{"formula": "B20 FeGe", "xc": "r2SCAN meta-GGA", "volume per atom [A^3/atom]": 13.2, "experiment": "volume = 12.89 Å³/atom (diffraction)"}
{"formula": "Li2NbV3O8", "sg": "P4_332", "xc": "r2SCAN+U", "volume per atom [A^3/atom]": 10.7}
{"formula": "MgCd2Bi2", "sg": "C2/c", "xc": "DFT (PBEsol)", "volume per atom [A^3/atom]": 27.3}
{"formula": "HeFe2F6", "sg": "Fm-3m", "xc": "r2SCAN+U", "volume per atom [A^3/atom]": 12.8}
{"formula": "NdRu2B2", "sg": "Fddd", "case": "nonmagnetic calculation", "xc": "DFT (PBE)", "volume per atom [A^3/atom]": 14.9}
{"formula": "Y6NiTe2", "sg": "P-62m", "xc": "DFT (PBE)", "volume per atom [A^3/atom]": 26.8}
{"formula": "LiVF5", "sg": "C2/c", "xc": "r2SCAN+U", "volume per atom [A^3/atom]": 12.2}
{"formula": "KCrI3", "sg": "Pnma", "xc": "DFT (PBE)", "volume per atom [A^3/atom]": 36.7}
{"formula": "NiZnB", "sg": "Cmcm", "xc": "r2SCAN meta-GGA", "volume per atom [A^3/atom]": 9.9}
{"formula": "BaZnCrO4", "sg": "P63", "xc": "DFT (PBE)", "volume per atom [A^3/atom]": 16.4}
{"formula": "BeB2C2", "sg": "P-4n2", "xc": "r2SCAN meta-GGA", "volume per atom [A^3/atom]": 6.3}
{"formula": "Ta5PdSi2", "sg": "I4/mcm", "xc": "r2SCAN meta-GGA", "volume per atom [A^3/atom]": 16.2}
{"formula": "SrHfF6", "sg": "P-31c", "xc": "HSE06 hybrid DFT", "volume per atom [A^3/atom]": 20.9, "experiment": "SrHfF6 (P21/c): volume = 15.94 Å³/atom (293 K, diffraction)"}
{"formula": "RbK2PdF5", "sg": "P4/mbm", "xc": "r2SCAN meta-GGA", "volume per atom [A^3/atom]": 17.7}
{"formula": "Mn3Fe4P", "sg": "Im-3m", "xc": "r2SCAN meta-GGA", "volume per atom [A^3/atom]": 11.4}
{"formula": "Ba2MnFeO6", "sg": "R-3m", "xc": "r2SCAN+U", "volume per atom [A^3/atom]": 13.0}
{"formula": "ordered Te4I0.5Br0.5", "sg": "P1", "xc": "r2SCAN+rVV10", "volume per atom [A^3/atom]": 36.0}
{"formula": "CsLiMn2As2", "sg": "Pmmn", "xc": "r2SCAN+rVV10", "volume per atom [A^3/atom]": 23.2}
{"formula": "YNi2Sn2", "sg": "P2_1/m", "xc": "DFT (PBE)", "volume per atom [A^3/atom]": 19.6}
{"formula": "Hf7Ge3O20", "sg": "P1", "xc": "r2SCAN meta-GGA", "volume per atom [A^3/atom]": 11.1}
{"formula": "AgPbI3", "sg": "P-31m", "xc": "r2SCAN+rVV10", "volume per atom [A^3/atom]": 38.5}
{"formula": "CeNiSn", "sg": "F-43m", "xc": "DFT (PBE)", "volume per atom [A^3/atom]": 22.8, "experiment": "CeNiSn (Pnma): volume = 21.77 Å³/atom (diffraction)"}
{"formula": "NaCaCo2F7", "sg": "Imma", "xc": "r2SCAN+U", "volume per atom [A^3/atom]": 12.7}
{"formula": "Ti2N2ClF", "sg": "P2_1/m", "xc": "r2SCAN+rVV10", "volume per atom [A^3/atom]": 14.7}